First-principles data

With r2SCAN + SOC, we obtain for electrons in Ag$_2$In$_2$GeSe$_6$ (Cc, No. 9) (remark: The undoped crystal's own electrons and holes change the coefficient by 10 μV/K or more up to 10¹⁸ per cm³ at 900 K, and the second set's often at heavier doping and lower temperature too. Those values hang on the gap, and on giving electrons and holes the same relaxation time. r2SCAN usually makes a gap too narrow. HSE06 gives these bands a gap of 1.34 eV) a highest power factor over relaxation time (300 K) of 1.6 ×10¹⁰ W/(m K² s), a highest power factor over relaxation time (600 K) of 4.5 ×10¹⁰ W/(m K² s) and a highest power factor over relaxation time (900 K) of 8.8 ×10¹⁰ W/(m K² s).

Calculations on electrons in Sr$_3$Sn$_2$O$_7$ (I4/mmm, No. 139) with HSE06 + SOC yield a Seebeck coefficient at 900 K (doping 1e+18 per cm³) of -501 μV/K, a Seebeck coefficient at 900 K (doping 1e+19 per cm³) of -306 μV/K and a Seebeck coefficient at 900 K (doping 1e+20 per cm³) of -131 μV/K.

Calculations on La2ZrO5 (Pnma) with r2SCAN meta-GGA yield a mean longitudinal polar phonon of 64 meV.

Calculations on SrGaSbO (P6$_3$mc, No. 186) (temperature: 300 K) with r2SCAN meta-GGA yield a lattice thermal conductivity (a) of 8.6 W/(m K), a lattice thermal conductivity (b) of 8.6 W/(m K) and a lattice thermal conductivity (c) of 3.1 W/(m K).

With r2SCAN meta-GGA, we obtain for L12 HfAl3 (Pm-3m) a vibrational free energy (50 K) of 42 meV/atom, a vibrational free energy (100 K) of 40 meV/atom, a vibrational free energy (200 K) of 27 meV/atom, a vibrational free energy (298 K) of 5 meV/atom, a vibrational free energy (600 K) of -105 meV/atom and a vibrational free energy (1000 K) of -310 meV/atom.

With r2SCAN meta-GGA, we obtain for Hf$_3$O$_3$N$_2$ (Cm, No. 8) an elastic constant (C11) of 338 GPa, an elastic constant (C12) of 156 GPa, an elastic constant (C13) of 98.7 GPa, an elastic constant (C22) of 329 GPa, an elastic constant (C23) of 132 GPa and an elastic constant (C33) of 320 GPa.

Calculations on Y$_4$CuO$_7$ (C2/m, No. 12) with r2SCAN meta-GGA (remark: has imaginary modes) yield a most imaginary phonon frequency of -132 cm-1, a highest phonon frequency of 645 cm-1 and a highest longitudinal phonon frequency at gamma of 645 cm-1.

With r2SCAN meta-GGA, we obtain for BaBe$_2$N$_2$ (I4/mcm, No. 140) (temperature: 600 K) a lattice thermal conductivity of 6.9 W/(m K), an isotopically pure lattice thermal conductivity of 6.9 W/(m K), a lattice thermal conductivity in 100 nm grains of 6.2 W/(m K), a lattice thermal diffusivity of 2.6 mm²/s, an isochoric heat capacity of 2.67 MJ/(m³ K) and a heat capacity weighted anharmonic linewidth percent of frequency of 3.8.

Calculations on electrons in InF$_3$ (Pm$\bar{3}$m, No. 221) with HSE06 + SOC yield a Seebeck coefficient at 900 K (doping 1e+18 per cm³) of -528 μV/K, a Seebeck coefficient at 900 K (doping 1e+19 per cm³) of -331 μV/K and a Seebeck coefficient at 900 K (doping 1e+20 per cm³) of -150 μV/K.

Calculations on monoclinic GaAlO$_3$ (C2/m, No. 12) with r2SCAN meta-GGA yield a rms displacement along one axis (O, 0 K) of 5.0 pm, a rms displacement along one axis (O, 300 K) of 6.8 pm, a rms displacement along one axis (Al, 0 K) of 4.3 pm, a rms displacement along one axis (Al, 300 K) of 6.1 pm, a rms displacement along one axis (Ga, 0 K) of 3.5 pm and a rms displacement along one axis (Ga, 300 K) of 6.0 pm.

With r2SCAN meta-GGA, we obtain for MoO$_3$ (Cmcm, No. 63) (remark: without LO-TO splitting) a highest zone-center phonon frequency of 963 cm-1. In experiments on MoO3 (orthorhombic alpha, Pnma), the highest zone-centre phonon is 994 cm⁻¹ (powder, micro-Raman).

Calculations on holes in zinc-blende GaN with r2SCAN + SOC yield a Seebeck coefficient at 600 K (doping 1e+18 per cm³) of 719 μV/K, a Seebeck coefficient at 600 K (doping 1e+19 per cm³) of 520 μV/K, a Seebeck coefficient at 600 K (doping 1e+20 per cm³) of 324 μV/K and a Seebeck coefficient at 600 K (doping 1e+21 per cm³) of 143 μV/K.

Calculations on holes in β-tridymite SiO2 (P63/mmc) with r2SCAN + SOC yield a Seebeck coefficient at 600 K (doping 1e+18 per cm³) of 817 μV/K, a Seebeck coefficient at 600 K (doping 1e+19 per cm³) of 619 μV/K, a Seebeck coefficient at 600 K (doping 1e+20 per cm³) of 420 μV/K and a Seebeck coefficient at 600 K (doping 1e+21 per cm³) of 222 μV/K.

Calculations on SrPdPt$_2$O$_6$ (Cmmm, No. 65) with r2SCAN meta-GGA yield a highest phonon frequency of 679 cm-1, a mean phonon frequency of 371 cm-1, a Debye temperature of the mean phonon frequency of 712 K, a widest phonon gap of 26 cm-1, a zero point energy of 69.0 meV/atom and an isochoric specific heat at 298 K of 0.274 J/(g K).

Calculations on holes in LaCuOTe (P4/nmm, No. 129) with HSE06 + SOC yield a Seebeck coefficient at 300 K (doping 1e+18 per cm³) of 423 μV/K, a Seebeck coefficient at 300 K (doping 1e+19 per cm³) of 234 μV/K, a Seebeck coefficient at 300 K (doping 1e+20 per cm³) of 95 μV/K and a Seebeck coefficient at 300 K (doping 1e+21 per cm³) of 34 μV/K.

Calculations on electrons in Bi$_2$Ti$_2$O$_7$ (C2/m, No. 12) with HSE06 + SOC yield a highest power factor over relaxation time (300 K) of 4.5 ×10¹⁰ W/(m K² s), a highest power factor over relaxation time (600 K) of 13 ×10¹⁰ W/(m K² s) and a highest power factor over relaxation time (900 K) of 21 ×10¹⁰ W/(m K² s).

With r2SCAN and HSE06, we obtain for BaAg(SeO$_3$)$_2$ (C2/c, No. 15) a highest polar longitudinal frequency of 847 cm-1.

With r2SCAN + SOC, we obtain for electrons in Sr2PdO3 (Immm) (remark: The undoped crystal's own electrons and holes change the coefficient by 10 μV/K or more up to 10¹⁹ per cm³ at 600 K and up to 10²⁰ at 900 K, and the second set's often at heavier doping and lower temperature too. Those values hang on the gap, and on giving electrons and holes the same relaxation time. r2SCAN usually makes a gap too narrow. HSE06 gives these bands a gap of 2.03 eV) a highest power factor over relaxation time (300 K) of 26 ×10¹⁰ W/(m K² s), a highest power factor over relaxation time (600 K) of 51 ×10¹⁰ W/(m K² s) and a highest power factor over relaxation time (900 K) of 73 ×10¹⁰ W/(m K² s).

Calculations on electrons in SrBiO$_3$ (R$\bar{3}$c, No. 167) with r2SCAN + SOC (remark: The undoped crystal's own electrons and holes change the coefficient by 10 μV/K or more up to 10²¹ per cm³ at 300 K, up to 10²¹ at 600 K and up to 10²¹ at 900 K, and the second set's often at heavier doping and lower temperature too. Those values, of which some even have their sign reversed, hang on the overlap, and on giving electrons and holes the same relaxation time. r2SCAN can close a real gap. HSE06 gives these bands no gap) yield a Seebeck coefficient at 900 K (doping 1e+18 per cm³) of 6 μV/K, a Seebeck coefficient at 900 K (doping 1e+19 per cm³) of 6 μV/K, a Seebeck coefficient at 900 K (doping 1e+20 per cm³) of 6 μV/K and a Seebeck coefficient at 900 K (doping 1e+21 per cm³) of 2 μV/K.

Calculations on holes in As$_2$Se$_3$ (C2/m, No. 12) with HSE06 + SOC yield a Seebeck coefficient at 300 K (doping 1e+18 per cm³) of 609 μV/K, a Seebeck coefficient at 300 K (doping 1e+19 per cm³) of 411 μV/K, a Seebeck coefficient at 300 K (doping 1e+20 per cm³) of 223 μV/K and a Seebeck coefficient at 300 K (doping 1e+21 per cm³) of 64 μV/K.

Calculations on Au$_2$O$_3$ (Fdd2, No. 43) with r2SCAN meta-GGA yield a static dielectric constant of 9.1.

Calculations on CrTi2S6 (C2/m) (at 300 K) with r2SCAN+rVV10 yield a cubic forces at classical thermal displacements percent of harmonic of 18, a four phonon percent of heat carrying phonons scattering of 5 and a tunnelling percent of conductivity of 2.

Calculations on Ba2MoO5 (Pna21) with r2SCAN meta-GGA yield a volume of 15.5 Å³/atom.

With r2SCAN+U+rVV10 and HSE06, we obtain for MnTi$_2$S$_6$ (P$\bar{3}$m1, No. 164) an electronic permittivity of 13.0, an ionic permittivity of 29.7, a refractive index of 3.60, a birefringence of 1.490, a reflectance below the gap of 0.320 and an electronic polarisability of 33.3 Å³ per formula unit.